Simulation summary

- Hf4ZrSnN8 [Amm2], -1.2% uniaxial strain along [010]: SevenNet-l3i5 (machine-learned potential) volume 12.1 Å³ per atom
- KMnC₃N₃ [Fm3̄m]: LDA (remark: doubtful: it includes the strain energy of another functional's geometry) formation enthalpy -0.24 eV atom⁻¹
- stibnite-type Bi₂S₃: revTPSS calculated minimum vertical band gap 1.461 eV [measured: Bi2S3 (Pnma): smallest direct gap 1.7 eV (electrodeposited film)]
- YAgSTe [R-3m]: r2SCAN+rVV10 crystallographic density Dx 5.820 g/cm³, nearest-neighbor distance averaged over all atoms 2.762 Å, unit-cell edge length a 4.490 Å, c 34.95 Å, mean Ag-site bond distance (CN = 4) 2.881 Å
- ZnSnSb2 [I-42d], -2% biaxial strain in the (110) plane: HSEsol+SOC volume 29.8 Å³ per atom
- Al₅N₃Sb₂ [I4/mmm]: vdW-DF-cx (remark: doubtful: it includes the strain energy of another functional's geometry) formation enthalpy -0.49 eV atom⁻¹
- La₃LuBiSb₃ [Amm2]: PBEsol volume 32.3 Å³ per atom
- Hg₄SiGe₃ [R3m]: HSE06 calculated band-gap energy 0.00 eV
- Cd₄Mg₃ZnS₂Te₆ [Cm], +1.5% shear strain between [010] and [100]: r²SCAN hole effective mass mh* harmonically averaged over directions 0.353 mₑ, energy relative to the unstrained structure 0.280 meV atom⁻¹, σ_shear 0.193 GPa
- TeI4 [I41/amd], +2.4% biaxial strain in the (001) plane, other dimensions held: HSE06+D3 (remark: doubtful: the step to a band edge, which was taken from another method's bands, may not hold here) calculated minimum vertical band gap 2.647 eV
- hexagonal Lu₂O₃: r²SCAN volume 12.8 Å³ per atom [measured: Lu2O3 (I213): volume 14.02 Å³/atom (diffraction)]
- Au₃VTe₄ [P4̄2m]: HSE06 density of states within about 0.2 eV of the Fermi energy 0.071 states/eV per atom